DFT results

- ordered AlSb0.75As0.25 (No. 215): LDA formation energy -0.3 eV/atom
- Na3LiCl4 (Pm-3m): PBE+D4 (remark: doubtful: the cell and its end members may not have kept one structure) energy of mixing from LiCl and NaCl in the Fm-3m structure 26.54 meV/atom
- ordered Ba0.25Sr0.75Cl2 (No. 221): GGA-PBEsol volume 29 Å³/atom
- ScGaAl2N4 (P-42m), +2.4% biaxial strain in the (001) plane: PW91 volume 12 Å³/atom
- ScC2 (P6/mmm): revPBE volume 9 Å³/atom
- hcp Mg (P63/mmc), +1.5% biaxial strain in the (0001) plane, other dimensions held: GGA-PBEsol mean distance to the nearest neighbour 3.175 Å, shortest distance from Mg to its first shell of neighbours 3.175 Å, longest distance from Mg to its first shell of neighbours 3.229 Å
- InAl2N2As (I-4m2): GGA-PBEsol bulk modulus 121 GPa
- B2 TiOs: LDA volume 14 Å³/atom; vs expt.: volume = 14.61 Å³/atom (diffraction)